Computed values

As measured, ZnTe (F-43m) has a volume of 28.08 Å³/atom (diffraction). At the PBE0 level, zinc-blende ZnTe shows a cell volume per atom of 29.0 Å3/atom.

As measured, AgGaTe2 (I-42d) has a volume of 29.51 Å³/atom (diffraction). According to r2SCAN0, chalcopyrite silver gallium telluride has a cell volume per atom of 30.4 Å3/atom.

As measured, Fe3Al2Si4 (Cmcm) has a volume of 12.81 Å³/atom (293 K, diffraction). At the vdW-DF-cx level, Fe₃Al₂Si₄ (space group Cmcm) shows a cell volume per atom of 12.3 Å3/atom.

At the r2SCAN-L level, chalcopyrite cadmium silicon arsenide shows a cell volume per atom of 24.2 Å3/atom.

When MgTiO3 (R-3) is measured, the volume is 10.25 Å³/atom (diffraction). At the revPBE+D3 level, geikielite (magnesium titanate) (space group R3̄) shows a cell volume per atom of 10.2 Å3/atom.

As measured, FeCO3 (R-3c) has a volume of 9.75 Å³/atom (diffraction). At the HSEsol level, siderite (FeCO3) (space group R-3c) shows a cell volume per atom of 9.5 Å3/atom.

Experiment gives Pt5Se4 (P21/c) a volume of 18.35 Å³/atom (diffraction). According to GGA-PBE, luberoite (Pt₅Se₄) has a cell volume per atom of 19.2 Å3/atom.

When Mn2O3 (Pbca) is measured, the volume is 10.43 Å³/atom (diffraction). According to GGA-PBE, Mn2O3 (space group Pbca) has a cell volume per atom of 10.6 Å3/atom.

Experimentally, KV4O10 (Cmcm) has a volume of 13.26 Å³/atom (diffraction). According to PBE0, KV₄O₁₀ (space group Cmcm) has a cell volume per atom of 13.4 Å3/atom.

In experiments on MnSO4 (Cmcm), the volume is 12.09 Å³/atom (diffraction). According to BLYP, MnSO4 (space group Cmcm) has a cell volume per atom of 13.1 Å3/atom.

As measured, Sc5Sn3 (P63/mcm) has a volume of 22.85 Å³/atom (diffraction). According to optB86b-vdW, Sc₅Sn₃ (space group P6₃/mcm) has a cell volume per atom of 23.0 Å3/atom.

As measured, Ti4Ni2O (Fd-3m) has a volume of 12.98 Å³/atom (diffraction). At the vdW-DF-cx level, η-Ti₄Ni₂O shows a cell volume per atom of 12.6 Å3/atom.

When EuMg2Sb2 (P-3m1) is measured, the volume is 29.49 Å³/atom (diffraction). According to HSE06 hybrid DFT, EuMg₂Sb₂ (space group P3̄m1) has a cell volume per atom of 29.9 Å3/atom.

Measurements on Ni2SiO4 (Fd-3m) find a volume of 9.30 Å³/atom (296 K, diffraction). According to rev-vdW-DF2, nickel orthosilicate (Ni₂SiO₄) (space group Fd3̄m) has a cell volume per atom of 9.4 Å3/atom.

As measured, Ba4Ge3S9Cl2 (P63) has a volume of 27.96 Å³/atom (293 K, diffraction). At the r2SCAN meta-GGA level, Ba₄Ge₃S₉Cl₂ (space group P6₃) shows a cell volume per atom of 28.6 Å3/atom.

According to r2SCAN+rVV10, CuN3 (space group I41/a) has a cell volume per atom of 11.4 Å3/atom.

Experimentally, Y3Ga5O12 (Ia-3d) has a volume of 11.55 Å³/atom (diffraction). According to BEEF-vdW, yttrium gallium garnet (Y₃Ga₅O₁₂) has a cell volume per atom of 12.1 Å3/atom.

In the lab, LuFe2O4 (R-3m) shows a volume of 12.34 Å³/atom (diffraction). According to B3LYP, LuFe₂O₄ (space group R3̄m) has a cell volume per atom of 12.4 Å3/atom.

Measurements on ZrNiSn (F-43m) find a volume of 19.04 Å³/atom (diffraction). At the rVV10 level, half-Heusler zirconium nickel tin shows a cell volume per atom of 19.8 Å3/atom.

When Ga2Sn2S5 (Pna21) is measured, the volume is 23.33 Å³/atom (diffraction). According to MS2, Ga2Sn2S5 (space group Pna21) has a cell volume per atom of 23.9 Å3/atom.

In experiments on PbF2 (Fm-3m), the volume is 18.02 Å³/atom (diffraction). At the SCAN level, PbF2 (space group Fm-3m) shows a cell volume per atom of 17.2 Å3/atom.

At the HSE06 hybrid DFT level, CdSc₂S₄ thiospinel shows a cell volume per atom of 22.4 Å3/atom.

At the HSE06+D3 level, CsCl-type IrAl shows a cell volume per atom of 12.8 Å3/atom.

In the lab, Ba3ZnSb2O9 (P63/mmc) shows a volume of 14.29 Å³/atom (diffraction). At the DFT-LDA level, Ba₃ZnSb₂O₉ (space group P6₃/mmc) shows a cell volume per atom of 13.7 Å3/atom.

Experimentally, CaMgSiO4 (Pnma) has a volume of 12.20 Å³/atom (diffraction). At the r2SCAN meta-GGA level, monticellite (CaMgSiO4) (space group Pnma) shows a cell volume per atom of 12.1 Å3/atom.

In the lab, NiS2 (Pa-3) shows a volume of 15.24 Å³/atom (135 K, diffraction). At the revTPSS level, pyrite-type NiS2 (space group Pa-3) shows a cell volume per atom of 14.7 Å3/atom.

As measured, Li2In2SiS6 (Cc) has a volume of 21.87 Å³/atom (296 K, diffraction). According to HSEsol, Li₂In₂SiS₆ (space group Cc) has a cell volume per atom of 21.6 Å3/atom.

In the lab, IrO2 (P42/mnm) shows a volume of 10.68 Å³/atom (diffraction). According to PBE0, rutile iridium oxide has a cell volume per atom of 10.4 Å3/atom.

When SrCN2 (R-3m) is measured, the volume is 17.12 Å³/atom (293 K, diffraction). According to vdW-DF2, β-SrCN2 (space group R-3m) has a cell volume per atom of 17.9 Å3/atom.

Experimentally, SnS (Pnma) has a volume of 24.19 Å³/atom (diffraction). According to RPBE, herzenbergite (tin monosulfide) has a cell volume per atom of 29.1 Å3/atom.

According to HSE06+D3, Re₂Al (space group I4/mmm) has a cell volume per atom of 13.6 Å3/atom.

Experiment gives Ba5(BO3)3F (Pnma) a volume of 16.12 Å³/atom (293 K, diffraction). At the HSE06 hybrid DFT level, Ba5(BO3)3F (space group Pnma) shows a cell volume per atom of 16.3 Å3/atom.